DFT results

At the DFT-r2SCAN level, Na4Cd2Si3O10 (C2/c) shows a mean atomic volume of 13.2 Å^3/atom. As measured, Na4Cd2Si3O10 (C2/c) has a volume of 12.69 Å³/atom (diffraction). At the DFT-r2SCAN level, CaCuGa (C2/m) shows a mean atomic volume of 19.5 Å^3/atom. At the DFT-r2SCAN level, Ga$_{6}$IrMg$_{2}$ (P$\bar{3}$m1, trigonal) shows a mean atomic volume of 17.1 Å^3/atom. At the r2SCAN+rVV10 level, P$_{5}$N$_{6}$H$_{5}$Cl$_{8}$O$_{2}$ (P$\bar{1}$, triclinic) shows a mean atomic volume of 17.6 Å^3/atom. According to DFT-r2SCAN, YTi2Pt2In3 (Amm2) has a mean atomic volume of 19.8 Å^3/atom. At the r2SCAN+rVV10 level, Fr5AgO2Se (P4/mmm) shows a mean atomic volume of 38.9 Å^3/atom. According to r2SCAN+U+rVV10, MnHgNaCl$_{5}$ (C2/c, monoclinic) has a mean atomic volume of 25.8 Å^3/atom. At the DFT-r2SCAN level, Na$_{2}$BSO$_{4}$F$_{3}$ (P$\bar{1}$, triclinic) shows a mean atomic volume of 11.8 Å^3/atom. At the r2SCAN+U level, MgCrSi2O6 (C2/c) shows a mean atomic volume of 10.6 Å^3/atom. At the DFT-r2SCAN level, SnAg$_{2}$Sr$_{5}$ (I4/mcm, tetragonal) shows a mean atomic volume of 36.2 Å^3/atom. According to DFT-r2SCAN, Y5AuSn3 (P63/mcm) has a mean atomic volume of 27.0 Å^3/atom. According to DFT-r2SCAN, Ga$_{8}$PdLa$_{2}$ (P4/mmm, tetragonal) has a mean atomic volume of 20.6 Å^3/atom. At the DFT-r2SCAN level, NaTl2Sc3F12 (R-3m) shows a mean atomic volume of 17.4 Å^3/atom. At the r2SCAN+rVV10 level, C$_{2}$H$_{10}$K$_{4}$N$_{2}$OPbSe$_{4}$ (P$\bar{1}$, triclinic) shows a mean atomic volume of 16.7 Å^3/atom. In the lab, it shows a volume of 16.93 Å³/atom (100 K, diffraction). At the DFT-r2SCAN level, ZnCuMg$_{4}$ (I422, tetragonal) shows a mean atomic volume of 18.5 Å^3/atom. According to DFT-r2SCAN, Zr2Fe15Al2 (R-3m) has a mean atomic volume of 13.3 Å^3/atom. At the DFT-r2SCAN level, PdBaGeSi2 (I4mm) shows a mean atomic volume of 20.7 Å^3/atom. At the DFT-r2SCAN level, LaZnAsO (R-3m) shows a mean atomic volume of 19.5 Å^3/atom. According to r2SCAN+rVV10, C36H36N2O3Zn (C2) has a mean atomic volume of 9.4 Å^3/atom. At the DFT-r2SCAN level, Rh$_{4}$YB (P6/mmm, hexagonal) shows a mean atomic volume of 15.0 Å^3/atom. At the DFT-r2SCAN level, AlCu$_{2}$YSi (I4mm, tetragonal) shows a mean atomic volume of 16.4 Å^3/atom. At the DFT-r2SCAN level, Sn$_{13}$Ca$_{3}$ (Amm2, orthorhombic) shows a mean atomic volume of 27.5 Å^3/atom. According to DFT-r2SCAN, PtRuY$_{4}$ (C2/c, monoclinic) has a mean atomic volume of 25.6 Å^3/atom. At the DFT-r2SCAN level, Y$_{3}$SbO$_{3}$ (C2/m, monoclinic) shows a mean atomic volume of 18.5 Å^3/atom.